As2 Mg1 Zr1 (P-3m1, No. 164); r²SCAN; mean atomic volume 21 Å³/atom
Y2ScSi2 (P4/mbm); r²SCAN; mean atomic volume 22 Å³/atom
Ni12 Ta3 Ti1 (P4/mmm, No. 123); r²SCAN; mean atomic volume 12 Å³/atom
Br1 In1 (Cmcm, No. 63); optB86b-vdW; mean atomic volume 32 Å³/atom; vs lab value: volume = 32.67 Å³/atom (diffraction)
HgIn15O24 (P2/c); r²SCAN; mean atomic volume 13 Å³/atom
AgMgF3 (Pnma); r2SCAN+rVV10; mean atomic volume 12 Å³/atom
Zn2Ge3As2Te (P-4m2); r2SCAN+rVV10; mean atomic volume 24 Å³/atom
B2 N4 Sr3 (Fd-3m, No. 227); r²SCAN; mean atomic volume 17 Å³/atom
Cd2Ti4N3 (R-3m); r²SCAN; mean atomic volume 13 Å³/atom
As2 Be1 Ge1 (P4$_{1}$2$_{1}$2, No. 92); r²SCAN; mean atomic volume 21 Å³/atom
La2 Os1 (Pnma, No. 62); r²SCAN; mean atomic volume 28 Å³/atom
Ga1 In2 N4 Sc1 (Pmn2$_{1}$, No. 31); r²SCAN; mean atomic volume 14 Å³/atom
Co3 Ir2 Ni1 (Pm, No. 6); r²SCAN; mean atomic volume 12 Å³/atom
As2 Cs1 Ge1 Rh3 Ru1 (Cmmm, No. 65); r²SCAN; mean atomic volume 21 Å³/atom
Hf26N35 (C2/m); r²SCAN; mean atomic volume 13 Å³/atom
Ga1 Nb4 S9 (P3m1, No. 156); r2SCAN+rVV10; mean atomic volume 26 Å³/atom
Lu3 O7 Ta1 (P1, No. 1); r²SCAN; mean atomic volume 12 Å³/atom
Ca2 Cu1 O8 P2 (C2/m, No. 12); r2SCAN+U+rVV10; mean atomic volume 13 Å³/atom
C13 Hf11 Sc3 (R-3m, No. 166); GGA-PBEsol; mean atomic volume 13 Å³/atom
Ce2 Cu3 N6 O6 Sr10 (Immm, No. 71); r²SCAN; mean atomic volume 17 Å³/atom
Hf1 N4 Ti3 (I4/mmm, No. 139); r²SCAN; mean atomic volume 10 Å³/atom
ScOF (R-3m); r2SCAN+rVV10; mean atomic volume 11 Å³/atom; vs lab value: ScOF (P21/c): volume = 11.46 Å³/atom (diffraction)
CuGa5S8 (P-4); r²SCAN; mean atomic volume 21 Å³/atom
Ba4 Hf1 O8 Pd2 (Immm, No. 71); HSE; mean atomic volume 16 Å³/atom
Ba6 O2 Sn1 Zn1 (Imm2, No. 44); r²SCAN; mean atomic volume 32 Å³/atom
Fe1 Sb2 (Pnnm, No. 58); r²SCAN; mean atomic volume 21 Å³/atom; vs lab value: volume = 20.32 Å³/atom (diffraction)
Nb3 O6 Sn1 (P6$_{3}$, No. 173); r²SCAN; mean atomic volume 14 Å³/atom
Ga16 In7 La1 N24 (Pm, No. 6); HSE; mean atomic volume 13 Å³/atom
NaBiO3 (R-3c); HSE; mean atomic volume 15 Å³/atom; vs lab value: NaBiO3 (R-3): volume = 14.31 Å³/atom (diffraction)
Cs6K6Ge8Ta6Si4O45 (P1); r²SCAN; mean atomic volume 16 Å³/atom
F1 Gd1 O15 Zr7 (P1, No. 1); r²SCAN; mean atomic volume 12 Å³/atom
Al2 Ga1 S6 Sc1 (R3m, No. 160); HSE06+D3; mean atomic volume 20 Å³/atom